Computed values

TiCo (Pm-3m), -2.4% uniaxial strain along [111] / BEEF-vdW (remark: doubtful) / maximum site-projected spin moment: 0.960 Bohr magnetons
monoclinic Pd$_{2}$SiS$_{6}$ (C2/m) / r2SCAN+D3(BJ) / formation energy per atom: -0.5 eV per atom
tetragonal RhPt$_{5}$Ni$_{4}$ (P4/mmm) / MACE-MPA-0 (machine-learned potential) / formation energy per atom: -0.1 eV per atom
orthorhombic Sn$_{2}$PbCdS$_{4}$ (Cmmm) / r2SCAN / B$_{0}$: 63 GPa
monoclinic Y$_{2}$C$_{3}$N$_{6}$ (C2/m), +1% strain applied along the [010] axis / HSE06 / theoretical VBM–CBM gap: 3.7 eV
triclinic Rb$_{2}$Li$_{2}$ZrS$_{4}$ (P1) / MACE-MPA-0 (machine-learned potential) / B$_{0}$: 16 GPa
orthorhombic BrI (Cmcm), biaxially strained by -1% in the (001) plane / rSCAN (remark: doubtful) / hole effective mass (harmonic mean over directions): 1.458 m0
RuBi2O6 (C2/m), +1.6% biaxial strain in the (100) plane, other dimensions held / r2SCAN / theoretical VBM–CBM gap: 0.0 eV
hexagonal Hf$_{4}$AuHgC$_{2}$ (P$\bar{6}$m2) / WC / average DOS within approximately ±0.2 eV of the Fermi level: 0.522 states/eV per atom
trigonal Ti$_{6}$Sc$_{2}$N (P$\bar{3}$m1) / PBEsol (remark: without LO-TO splitting) / highest-frequency Γ mode without LO–TO splitting: 582 cm^-1
hexagonal W$_{2}$AlC (P6$_{3}$/mmc) / optB86b-vdW / formation energy per atom: 0.0 eV per atom
orthorhombic VMnCoPd (Pmmm) / LDA (remark: doubtful) / elastic Debye temperature θ$_{D}$: 553.9 K
tetragonal LiScPdGe (P4$_{2}$22) / PET-OMat-S (machine-learned potential) / polycrystalline shear wave velocity: 2.300 km s⁻¹ / elastic Debye temperature θ$_{D}$: 301.0 K
tetragonal SrCaFe$_{2}$O$_{4}$ (I4/mmm) / PET-OMat-S (machine-learned potential) / C$_{44}$: 30.84 GPa / isotropic Poisson ratio (VRH): 0.266 / v$_{L}$ (polycrystal): 6.131 km s⁻¹ / polycrystalline shear wave velocity: 3.465 km s⁻¹ / elastic Debye temperature θ$_{D}$: 480.4 K
orthorhombic CoPd (Pnma) / r2SCAN / average DOS within approximately ±0.2 eV of the Fermi level: 0.615 states/eV per atom / spin polarization around the Fermi energy: -63.81 % / maximum site-projected spin moment: 2.174 Bohr magnetons; vs experimental value: CoPd (alloy, Fm-3m): ordered moment = 2 μB (for Co, neutron diffuse scattering)
MnCuCo4Sn2 (P4/mmm), +1.5% biaxial strain in the (001) plane / WC / average DOS within approximately ±0.4 eV of the Fermi level: 0.893 states/eV per atom / spin polarization around the Fermi energy: -13.81 % / maximum site-projected spin moment: 3.025 Bohr magnetons